Formula; Space group; System; Functional; Remark; Top optical phonon [cm-1]; measured
zinc-blende GaP; F-43m; -2% biaxial strain in the (001) plane; PBEsol+D3(BJ); without LO-TO splitting; 389; unstrained GaP (zinc blende, F-43m): highest zone-centre phonon = 367 cm⁻¹ (Raman spectroscopy)
ordered GaP0.5As0.5; #156; (0001) biaxial strain, ε = +0.8%; MACE-MPA-0+D3(BJ) (machine-learned potential); without LO-TO splitting; 335; -
Co6Fe7Ni; #10; -; MEAM (force field); without LO-TO splitting; 300; -
B2 AlRu; -; +2% (111) biaxial strain, out-of-plane dimension fixed; DFT-PBEsol; without LO-TO splitting; 315; -
1T-NiTe2; -; (10-10) biaxial strain, ε = +1.5%; PBE+D3(BJ); without LO-TO splitting; 220; -
Nb2W; #164; +1% (0001) biaxial strain, out-of-plane dimension fixed; PET-OMAD-S (machine-learned potential); without LO-TO splitting; 182; -
wurtzite AlN; -; (0001) biaxial strain, ε = -0.8%; DFT (LDA); without LO-TO splitting; 739; AlN (F-43m): highest zone-centre phonon = 646 cm⁻¹ (film, infrared spectroscopic ellipsometry)
LuMgO4Sc; #107; -; SevenNet-0 (machine-learned potential); without LO-TO splitting; 862; -
C2HfSi; #186; -; DFT-PBEsol; without LO-TO splitting; 839; -
MgGa2GeN4; I-4; +1.5% biaxial strain in the (001) plane, other dimensions held; DFT-PBEsol; without LO-TO splitting; 667; -
Cl6LuY; -; freestanding sheet, biaxial in-plane strain ε = +3%; DFT-r2SCAN; without LO-TO splitting; 282; -
ordered Sn0.2Si0.8C; #160; -; GFN1-xTB (tight binding); without LO-TO splitting; 877; -
tetragonal Si2W; #139; -3.6% (001) biaxial strain, out-of-plane dimension fixed; DFT-PBEsol; "doubtful: differences from other cells or methods may come from unequal k-meshes, smearings or other settings; without LO-TO splitting"; 464; Si2W (I4/mmm): highest zone-centre phonon = 450 cm⁻¹ (film, Raman scattering)
TaSi2; Fddd; -; CHGNet 0.3.0 (machine-learned potential); without LO-TO splitting; 295; -
TaGe; F-43m; -; DFT-PBE; without LO-TO splitting; 233; -
trigonal F6GeK2; -; uniaxial [0001] strain of +0.5%; DFT-PBEsol; without LO-TO splitting; 581; unstrained F6GeK2 (P-3m1): highest zone-centre phonon = 630 cm⁻¹ (powder, Raman)
rock-salt LaTe; Fm-3m; -; SevenNet-l3i5 (machine-learned potential); without LO-TO splitting; 117; -
MoNbS8Ti2; #187; -; GFN1-xTB (tight binding); without LO-TO splitting; 399; -
Al2O6PbZr; #155; -; SevenNet-l3i5 (machine-learned potential); without LO-TO splitting; 740; -
rock-salt SSr; #225; uniaxial [001] strain of +1%; DFT-PBEsol; without LO-TO splitting; 184; unstrained SSr (Fm-3m): zone-centre TO phonon = 185 cm⁻¹
Al2AsSb; R3m; +2.4% biaxial strain in the (10-10) plane, other dimensions held; SevenNet-0 (machine-learned potential); without LO-TO splitting; 285; -
FeMnNiPt; #123; -; MACE-MPA-0 (machine-learned potential); without LO-TO splitting; 259; -
IrPd3Si4; #6; -; PET-OMat-S (machine-learned potential); without LO-TO splitting; 393; -
ordered Sn0.5Ge0.5O; #129; (001) biaxial strain, ε = +1.5%; vdW-DF-cx; without LO-TO splitting; 507; -